Simulation summary

When InTe (Fm-3m) (+2.4% biaxial strain in the (111) plane) is calculated with rSCAN, the V/N is 31.0 A^3/atom. When unstrained InTe (Fm-3m) is measured, the volume is 29.22 Å³/atom (diffraction).

We ran r2SCAN on AsN3Nb2Ta2 (Pmm2, No. 25) (+1.6% biaxial strain in the (001) plane, other dimensions held) (remark: without LO-TO splitting) and found that its maximum zone-center phonon frequency (no LO-TO splitting) is 531 cm-1.

We ran HSE06 on ordered MoS1.5Se0.5 (Imm2, No. 44) and found that its E_f is -0.64 eV per atom.

We ran rVV10 on HfZrSe2Te2 (Cm) (+1.5% biaxial strain in the (100) plane) and found that its lowest optical-branch frequency at the BZ center (negative for an imaginary mode) is 52.15 cm-1.

When CInZr2 MAX phase (P6_3/mmc, No. 194) is calculated with optB86b-vdW, the computed energy gap is 0.00 eV.

We ran r2SCAN on BaCu2S3SeTi (P1, No. 1) and found that its density ρ is 4.306 g/cm³, its average nearest-neighbor distance ⟨dNN⟩ is 2.418 Å, its cell parameter a is 6.175 Å, its cell parameter along the b axis is 6.262 Å, its unit cell dimension c is 6.301 Å and its ⟨d⟩ from the Ti site to its 4 NNs is 2.314 Å.

We ran r2SCAN+SOC on Cu4InLu (F-43m, No. 216) (+3.6% biaxial strain in the (001) plane) and found that its V/N is 15.5 A^3/atom.

When GaLi2Te4Tl (I-4, No. 82) (-1% uniaxial strain along [001]) is calculated with r2SCAN, the cell parameter a is 6.468 Å, the unit cell dimension c is 12.32 Å, the density ρ is 5.147 g/cm³, the average nearest-neighbor distance ⟨dNN⟩ is 2.694 Å, the d_min(Te–first shell) is 2.628 Å and the maximum first-shell bond length around tellurium is 2.874 Å.

We ran PBEsol on ordered Ga0.5Al0.5AsSb2 (Cm, No. 8) and found that its density of states N(E) averaged over approximately EF ± 0.2 eV is 0.274 states/eV per atom.

We ran r2SCAN on CdNi2Si2 (I4/mmm, No. 139) and found that its ρ × λ parallel to the c axis is 10.61 10⁻¹⁶ Ω m².

We ran r2SCAN on hexagonal CsMgCl3 (P63/mmc) and found that its V/N is 28.4 A^3/atom.

We ran HSE06 on ordered Y2Hf0.5Zr0.5P3 (Cmmm, No. 65) and found that its density of states N(E) averaged over approximately EF ± 0.4 eV is 0.217 states/eV per atom, its Hill-averaged shear modulus GH is 75.93 GPa, its Hill Young's modulus EH is 184.7 GPa, its ω_max(Γ) of the simulation cell is 339.5 cm-1, its E_mix (ref. Y2ZrP3 and Y2HfP3, both I4/mmm) is -0.352 meV/atom and its isotropic Poisson ratio (VRH) is 0.216.

When NiSi2 (nickel disilicide) (Fm-3m, No. 225) is calculated with LAK, the density of states N(E) averaged over approximately EF ± 0.4 eV is 0.265 states/eV per atom.

We ran r2SCAN+D3(BJ) on As2S2Se (R-3m, No. 166) (remark: without LO-TO splitting) and found that its maximum zone-center phonon frequency (no LO-TO splitting) is 331 cm-1.

We ran r2SCAN+SOC on ordered Sr1.5Ca0.5Pt2Ga (C2, No. 5) and found that its V/N is 23.0 A^3/atom.

We ran r2SCAN+rVV10 on ZnPt2Si2 (C2/m) and found that its V/N is 15.9 A^3/atom.

We ran LDA on AgCsPo (P4/nmm, No. 129) (+2% biaxial strain in the (001) plane) and found that its computed minimum direct energy gap is 0.355 eV.

We ran PBEsol on MgSiF6 (magnesium hexafluorosilicate) (R-3, No. 148) and found that its elastic stiffness c33 is 102.3 GPa, its elastic stiffness c44 is 49.78 GPa, its isotropic Poisson ratio (VRH) is 0.010, its polycrystalline longitudinal sound velocity is 5.128 km s⁻¹, its polycrystalline transverse sound velocity is 3.608 km s⁻¹ and its θD from elastic constants is 514.2 K.

When Fe2NiPt5 (I4/mmm, No. 139) is calculated with r2SCAN, the V/N is 14.2 A^3/atom.

When ordered AgSn0.5Ge0.5Br3 (R3, No. 146) (-3% uniaxial strain along [0001]) is calculated with HSE06, the V/N is 33.1 A^3/atom.

We ran WC on SrPtO3 (Cmcm) (remark: doubtful) and found that its direction-averaged hole mass mh (harmonic mean) is 1.908 m₀.

When RuB (ruthenium monoboride) (I4_1md, No. 109) is calculated with r2SCAN, the cell parameter a is 2.835 Å, the unit cell dimension c is 10.07 Å, the density ρ is 9.177 g/cm³ and the average nearest-neighbor distance ⟨dNN⟩ is 2.168 Å.

When K3O6RbSSe (P3m1, No. 156) is calculated with r2SCAN, the me* is 1.86 m₀.

We ran HSE06 on Ca3N3P (P4/mmm, No. 123) (on the lattice of Ca3BN3) and found that its lowest optical-branch frequency at the BZ center (negative for an imaginary mode) is -660.1 cm-1.

We ran PBEsol on wurtzite-kesterite copper zinc silicon sulfide (+1.5% biaxial strain in the (001) plane, other dimensions held) and found that its computed minimum direct energy gap is 1.489 eV. Measurements on unstrained Cu2ZnSiS4 (wurtz-stannite, Pmn21) find a smallest direct gap of 3.32 eV (300 K).

When Zr2AuZn (P4mm) is calculated with PBEsol, the θD from elastic constants is 263.4 K.

When SrMg6Al2 (P4/mmm) is calculated with PET-OMat-S (machine-learned potential), the B0 is 36 GPa.

When Cs2F5OSb (I4mm, No. 107) is calculated with r2SCAN (remark: doubtful: two programs disagree under PBEsol), the cell parameter a is 6.330 Å, the unit cell dimension c is 9.800 Å and the average nearest-neighbor distance ⟨dNN⟩ is 2.205 Å.

We ran r2SCAN on HfSc2Zn (P4/mmm, No. 123) and found that its ρph(300 K) in the ab plane is 67.45 micro-ohm cm, its ρph(300 K) along c is 173.6 micro-ohm cm, its λe-ph is 0.736 and its electronic mean free path ℓ at 300 K is 2.332 nm.

When AsGeV (I4mm, No. 107) is calculated with HSE06, the density of states N(E) averaged over approximately EF ± 0.2 eV is 0.201 states/eV per atom and the average Fermi velocity is 3.208 10⁵ m/s.

We ran SOGGA on CaCu4P2 (R-3m, No. 166) and found that its V/N is 14.2 A^3/atom.

When Cu2HgS4Si (Pc, No. 7) is calculated with HSE06, the lowest optical-branch frequency at the BZ center (negative for an imaginary mode) is 40.68 cm-1.